NiSi2 (space group Fm-3m), +3.6% uniaxial strain along [001]
functional: PBE
average DOS within approximately ±0.2 eV of the Fermi level: 0.302 states/eV per atom
avg. Fermi velocity vF: 6.858 10⁵ m/s
energy difference ΔE with respect to the unstrained lattice: 4.121 meV per atom
uniaxial stress σ (positive in tension): 2.666 GPa

CsTlCl3 (space group Fm-3m), -2% biaxial strain in the (001) plane
functional: PBE0@PBE
calculated energy band gap: 2.07 eV
experiment: unstrained CsTlCl3 (double perovskite): band gap 2.5 eV (indirect)

TaVSe5 (space group I4mm), at 8 GPa
functional: WC
average DOS within approximately ±0.2 eV of the Fermi level: 0.559 states/eV per atom

ZrSnSe4, nanosheet, -1.6% biaxial strain in its plane
functional: PBEsol
vacuum work function: 5.73 eV

Zn2SnO4 (space group Pbam)
functional: PBEsol
remark: doubtful
hole conductivity effective mass (directional harmonic mean): 2.465 m_0

NaSn2As2 (space group R-3m), +1% biaxial strain in the (0001) plane
functional: PBEsol
volume per atom: 25.8 Å³/atom
experiment: unstrained NaSn2As2 (R-3m): volume 25.55 Å³/atom (diffraction)

GeSi3C4 (space group P3m1), -0.5% biaxial strain in the (0001) plane
functional: LDA
volume per atom: 10.5 Å³/atom

Be2Zn2SeSTe2 (space group P3m1)
functional: optB88-vdW+U
hole conductivity effective mass (directional harmonic mean): 0.313 m_0

Ge2SiC (space group Pmm2), +2% uniaxial strain along [010], other dimensions held
functional: PET-MAD-S 1.6 (machine-learned potential)
remark: doubtful: it relaxed to a cell whose proportions differ from the given one's by over 8%; without LO-TO splitting
highest phonon wavenumber at q = 0 (without LO–TO splitting): 649 cm⁻¹

MoRuSi (space group F-43m)
functional: SevenNet-l3i5 (machine-learned potential)
modulus of rigidity (Hill average): 22.12 GPa
E_VRH: 64.06 GPa
elastic stiffness constant C11: 218.8 GPa
elastic stiffness constant C12: 198.7 GPa
elastic stiffness constant C44: 37.16 GPa
ν_VRH: 0.448

CuZnH3 (space group Pm-3m), at 6 GPa
functional: PBEsol
DOS at EF: 0.223 states/eV per atom

Na2MnV3O8 (space group R3)
functional: SevenNet-0 (machine-learned potential)
remark: not the ground state
modulus of rigidity (Hill average): 30.53 GPa
E_VRH: 82.72 GPa
ν_VRH: 0.355
speed of sound (longitudinal, polycrystalline): 5.980 km/s
polycrystalline transverse sound velocity: 2.838 km/s
θD from the mean sound velocity: 415.9 K